Computed values

1. L12 VRh3: SevenNet-l3i5 (machine-learned potential) E_f -0.36 eV atom⁻¹
2. Ag2SnAsSe2S2 in P1, m/n superlattice, m = 1, n = 1: PET-OMAD-S (machine-learned potential) E_f -0.18 eV atom⁻¹
3. Co2HfSiGe in I4mm, m/n superlattice, m = 1, n = 1: BEEF-vdW average volume per atom 14.0 Å³ per atom
4. aluminum arsenide in P42/mnm: HSE06 average volume per atom 24.0 Å³ per atom [lab value: AlAs (F-43m): volume 22.67 Å³/atom (diffraction)]
5. cubic antiperovskite Sr3SiO in Pm-3m: PBEsol0 (remark: doubtful: the k-mesh, or the interpolation on it, may be too coarse) theoretical E_gap 0.81 eV [lab value: Sr3SiO (Pnma): band gap 0.84 eV (powder, diffuse reflectance)]
6. SrMg2SnGe in I4mm, m/n superlattice, m = 1, n = 1: PET-OMat-S (machine-learned potential) average volume per atom 26.2 Å³ per atom
7. LaYOs4 in Pmma, m/n superlattice, m = 2, n = 2: r²SCAN average volume per atom 18.6 Å³ per atom
8. CaCdSi2O6 in P4/mmm, m/n superlattice, m = 1, n = 1: GGA-PBEsol static dielectric constant 25.3